DFT results

Crystal  Symmetry  System  Functional  Remark  Result  experimental value
HfNb2N  P4/nmm, no. 129  -  HSE  -  bulk modulus 212 GPa  -
MoRh6Ga  P4/mmm, no. 123  -  HSE  -  density of states within about 0.4 eV of the Fermi level 0.435 states/eV per atom  -
PdCu4  I4/m, no. 87  uniaxial strain ε = +1.5% along [001]  GGA-PBEsol  without LO-TO splitting  highest zone-center phonon 232 cm⁻¹  -
HfCuSn  P63mc  +2% uniaxial strain along [1-100]  GGA-PBEsol  -  lowest optical phonon at the zone centre (negative if imaginary) 91.09 cm⁻¹  -
Ga2TeS  P-3m1  +2.25% shear strain between [1-100] and [0001]  rVV10  without LO-TO splitting  highest zone-center phonon 286 cm⁻¹  -
HfSnS2Se2  P-3m1, no. 164  -  HSE06+D3(BJ)  -  volume 22.6 Å³ per atom  -
wolframite-type GaTaO4  -  -  HSE06+BSE  -  binding energy of the lowest direct exciton 0.564 eV; refractive index at 589 nm with excitons 2.269  -
W  P6/mmm  -  r²SCAN  -  lowest optical phonon at the zone centre (negative if imaginary) -230.1 cm⁻¹  -
WRu  R3, no. 146  -  HSE  -  density of states within about 0.2 eV of the Fermi level 0.616 states/eV per atom  -
RbLiGeF6  P312, no. 149  -  GGA-PBEsol  -  volume 15.6 Å³ per atom  -
SnSTe  P6_3mc, no. 186  uniaxial strain ε = +1% along [1-100]  HSE06+D3(BJ)  -  density of states within about 0.2 eV of the Fermi level 0.094 states/eV per atom; energy relative to the unstrained cell 0.491 meV/atom; uniaxial stress, positive in tension 0.659 GPa  -
wurtzite CdS  P6_3mc, no. 186  uniaxial strain ε = -1% along [0001]  LDA  -  volume 24.3 Å³ per atom  unstrained CdS (P63mc): volume 25.12 Å³/atom (diffraction)